crystal  space group  case  theory  remark  result  experiment
MoSi4W  #65  (100) face, 6.8-Å-thick slab  DFT (PBEsol)  doubtful: it includes the strain energy of another functional's geometry  surface energy per unit area 2.5 J/m2  -
2H-Te2W  -  -  HSE06@PBE  -  calculated E_g 1.2 eV  Te2W (1T' monolayer, Pmn21): band gap 0.06 eV (monolayer, film, ARPES)
Cd4S3Te  #215  -  PET-OMat-S (machine-learned potential)  -  B_0 47 GPa  -
CdHgTe2  #31  (100) face, 9.2-Å-thick slab  TPSS  doubtful: it includes the strain energy of another functional's geometry  surface energy per unit area 0.1 J/m2  -
TaS2  R-3m  -  LDA (VWN)  -  calculated E_g 0.0 eV  -
AlAsGaP  #156  (11-20) face, 9.8-Å-thick slab  HSE06@PBE  -  calculated E_g 2.0 eV  -
GePt4Si3  #6  V_Pt⁰ (site 1 of 4), 32-atom host supercell  r2SCAN+D3(BJ)  -  average DOS within approximately ±0.4 eV of the Fermi level 0.252 states/eV per atom  -
tetragonal O2Zr  -  (100) face, 9.0-Å-thick slab  DFT (PBE)  -  E_vac − E_VBM 5.1 eV  -